According to TM, IrPtNi2Al4 intermetallic in I4mm (+3% uniaxial deformation along [110], cell otherwise fixed) has an average DOS within approximately ±0.2 eV of the Fermi level of 0.475 states/eV per atom. At the WC level, RhGa2 in Fm-3m (on the lattice of RhSn2) shows an average DOS within approximately ±0.2 eV of the Fermi level of 0.679 states/eV per atom and an avg. Fermi velocity vF of 6.205 10⁵ m/s. At the DFT-LDA level, Ni8Cd intermetallic in I4/mmm shows an average DOS within approximately ±0.2 eV of the Fermi level of 1.841 states/eV per atom, a spin polarisation near the Fermi level of -72.04 % and a maximum spin magnetic moment on a single atom of 0.488 Bohr magnetons. At the PBEsol+SOC level, Au2NiSn intermetallic in R3m shows an average DOS within approximately ±0.2 eV of the Fermi level of 0.562 states/eV per atom and an avg. Fermi velocity vF of 5.943 10⁵ m/s. At the GGA-PBEsol level, uranium oxysulphide in P4/nmm (remark: doubtful) shows an average DOS within approximately ±0.2 eV of the Fermi level of 2.165 states/eV per atom and a spin polarisation near the Fermi level of 95.02 %. At the r2SCAN meta-GGA level, Rh2NiAgAl4 intermetallic in Amm2 (at 10 gigapascals) shows an average DOS within approximately ±0.2 eV of the Fermi level of 0.380 states/eV per atom. According to AM05, TaIrNi2 intermetallic in P4/mmm (using the TaCoNi2 cell parameters) has an average DOS within approximately ±0.2 eV of the Fermi level of 0.253 states/eV per atom, an avg. Fermi velocity vF of 3.213 10⁵ m/s and a maximum spin magnetic moment on a single atom of 0.000 Bohr magnetons. At the optB88-vdW level, PbZnSe2 (lead zinc selenide) in P4/mmm shows an average DOS within approximately ±0.2 eV of the Fermi level of 0.311 states/eV per atom. According to DFT-LDA, Hf2Si2CGe3 in Cmm2 has an average DOS within approximately ±0.2 eV of the Fermi level of 0.385 states/eV per atom. At the AM05 level, MnCoSi (manganese cobalt silicide) in I4mm shows an average DOS within approximately ±0.2 eV of the Fermi level of 0.671 states/eV per atom, an avg. Fermi velocity vF of 2.642 10⁵ m/s, a spin polarisation near the Fermi level of 67.15 % and a maximum spin magnetic moment on a single atom of 1.724 Bohr magnetons. Experiment gives MnCoSi (Pnma) an ordered moment of 2.6 μB (for Mn, 4.2 K, neutron diffraction). According to optB86b-vdW, NiAg2CuIn2 in P3m1 has an average DOS within approximately ±0.2 eV of the Fermi level of 0.324 states/eV per atom. At the r2SCAN meta-GGA level, A15 Cr3Pt (at 10 gigapascals) shows an average DOS within approximately ±0.2 eV of the Fermi level of 1.339 states/eV per atom. According to optB86b-vdW, VZnCd2In3 intermetallic in C2/m has an average DOS within approximately ±0.2 eV of the Fermi level of 0.398 states/eV per atom. According to r2SCAN meta-GGA, Pt7In3 in C2/m (+0.8% uniaxial strain along [010]) has an average DOS within approximately ±0.2 eV of the Fermi level of 0.521 states/eV per atom, an E_strained − E_unstrained of 0.396 meV/atom and a uniaxial stress (tension positive) of 0.956 GPa. At the GGA-PBEsol level, Zr4CuNi in I422 shows an average DOS within approximately ±0.2 eV of the Fermi level of 1.038 states/eV per atom, an isotropic shear modulus μ (Hill approximation) of 25.65 GPa, a Young's modulus (Voigt–Reuss–Hill average) of 71.99 GPa, an elastic stiffness constant C11 of 172.5 GPa, an elastic stiffness constant C12 of 113.3 GPa and an elastic stiffness constant C13 of 98.58 GPa. According to GGA-PBEsol, CuPd2In2 intermetallic in P-3m1 has an average DOS within approximately ±0.2 eV of the Fermi level of 0.419 states/eV per atom.